Calculated properties

At the DFT (LDA) level, Sc2InAl2N5 in R3m shows a theoretical energy gap of 0.76 eV.

According to hybrid DFT (HSE06), Zn2CdBe2S5 in R3m, No. 160 ((11-20) plane strained biaxially by +1%) has a theoretical energy gap of 3.10 eV.

At the revTPSS level, ordered Cs0.75Rb0.25Br in Cmmm, No. 65 (+2% uniaxial strain parallel to [001]) shows a theoretical energy gap of 4.75 eV.

At the rVV10 level, ordered BiSbSTe1.5Se0.5 in Cm, No. 8 shows a theoretical energy gap of 0.16 eV.

According to DFT (r2SCAN), AlGeP in R3m has a theoretical energy gap of 0.83 eV.

According to DFT (r2SCAN), InGeTe2 in R-3m, No. 166 ((0001) plane strained biaxially by +3%) has a theoretical energy gap of 0.00 eV.

At the hybrid DFT (HSE06) level, Ba2MgSe3 in Immm (remark: doubtful: two programs disagree under PBEsol) shows a theoretical energy gap of 2.79 eV.

At the r2SCAN-L level, TiFe4Si3 in P4/mmm, No. 123 shows a theoretical energy gap of 0.00 eV.

Measurements on OsP4 (r, CdP4 type, P21/c) find a band gap of 0.4 eV (powder, 300 to 500 K, thermal gap, twice the resistivity activation energy, resistivity vs temperature). At the DFT-PBEsol level, OsP4 in C2221 shows a theoretical energy gap of 0.59 eV.

At the HSEsol level, GaNi2Co in P4/mmm, No. 123 shows a theoretical energy gap of 0.00 eV.

At the DFT-PBEsol level, SnInSb in P6_3mc, No. 186 (+1.2% uniaxial strain parallel to [0001]) shows a theoretical energy gap of 0.00 eV.

According to HSE03, AlAg in P4/mmm, No. 123 has a theoretical energy gap of 0.00 eV.

At the DFT-PBEsol level, Zr6CSb in R-3 (on the lattice of Ti6CSb) shows a theoretical energy gap of 0.00 eV.

Experimentally, unstrained Ca2V2O7 (P-1) has a band gap of 2.67 eV (powder, UV-visible absorption edge). According to hybrid DFT (HSE06), Ca2V2O7 in P-1 (-1% biaxial strain in the (001) plane) has a theoretical energy gap of 4.59 eV.

When CdTe (F-43m) is measured, the band gap is 1.45 eV (298 K). According to B3PW91, sphalerite-type CdTe has a theoretical energy gap of 1.78 eV.

Experimentally, NiLaSi (I41md) has a band gap of 0 eV (a metal, no gap). According to DFT-PBEsol, NiLaSi in Fdd2, No. 43 has a theoretical energy gap of 0.00 eV.

In the lab, unstrained GeO2 (rutile, P42/mnm) shows a band gap of 4.68 eV (10 K, optical absorption). At the PBEsol+D3(BJ) level, rutile GeO2 (-0.8% uniaxial strain parallel to [001]) shows a theoretical energy gap of 1.65 eV.

According to rVV10, ordered HfSeTe0.75S0.25 in P3m1, No. 156 (remark: doubtful: the gap is so narrow that the bands may be crossed or inverted) has a theoretical energy gap of 0.02 eV.

According to r2SCAN+SOC, Mo2TaTi2 in R-3m, No. 166 has a theoretical energy gap of 0.00 eV.

According to hybrid DFT (HSE06), PdAu6 in P4/mmm, No. 123 has a theoretical energy gap of 0.00 eV.

In experiments on Bi2Se2Te (alloy, R-3m) at ambient pressure, the band gap is 0.25 eV (ARPES at 10-80 K). At the HSE06+D3(BJ) level, skippenite (Bi2Se2Te) (at 1.5 GPa) shows a theoretical energy gap of 0.99 eV.

According to evGW0@r2SCAN, HfSn2S3Se3 in P3m1 has a theoretical energy gap of 1.57 eV.

When unstrained Al4C3 (R-3m) is measured, the band gap is 3.0 eV (approximate value). At the DFT-PBEsol level, rhombohedral Al4C3 in R-3m (+2.25% shear strain between [1-100] and [0001]) shows a theoretical energy gap of 1.22 eV.

According to DFT (LDA), K6O2Te in P-31m, No. 162 has a theoretical energy gap of 0.99 eV.

According to MS-PBEl, SnGaPt4 in P4/mmm, No. 123 has a theoretical energy gap of 0.00 eV.

According to HSE12s, PtSn2NbSe8 in P2/m, No. 10 has a theoretical energy gap of 0.00 eV.

When Sn2Pd (phase not stated) is measured, the band gap is 0 eV (a metal, no gap). According to AM05, Sn2Pd in Pnnm, No. 58 has a theoretical energy gap of 0.00 eV.

According to hybrid DFT (HSE06), MgCdInBi in Pmmm has a theoretical energy gap of 0.00 eV.

At the DFT-PBEsol level, ordered Sn0.5Ge0.5 in P-3m1, No. 164 ((0001) plane strained biaxially by +0.8%) shows a theoretical energy gap of 0.00 eV.

At the PBEsol+SOC level, CoMoNb2 in P4/mmm, No. 123 shows a theoretical energy gap of 0.00 eV.

At the rVV10 level, VCl2 in C2/m shows a theoretical energy gap of 1.39 eV.

At the r2SCANh+SOC level, CaZn7O8 in P3m1 shows a theoretical energy gap of 2.45 eV.